Computed values

* AlB₃P₂As₂ (space group R3m, rhombohedral): PET-OMAD-S (machine-learned potential) elastic constant C44 67.64 GPa, Poisson's ratio (Hill average) 0.225, Vickers hardness (empirical estimate) 11.94 GPa, longitudinal speed of sound in a polycrystal 7.610 km/s, transverse speed of sound in a polycrystal 4.532 km/s, elastic Debye temperature 610.9 K
* NbP (space group I41md): DFT (PBEsol) (remark: doubtful) elastic constant C44 87.50 GPa, Poisson's ratio (Hill average) 0.280, longitudinal speed of sound in a polycrystal 7.186 km/s, transverse speed of sound in a polycrystal 3.970 km/s, elastic Debye temperature 527.6 K; vs measured: C44 109 GPa (tetragonal non-centrosymmetric, single crystal, 77 K, ultrasound pulse-echo)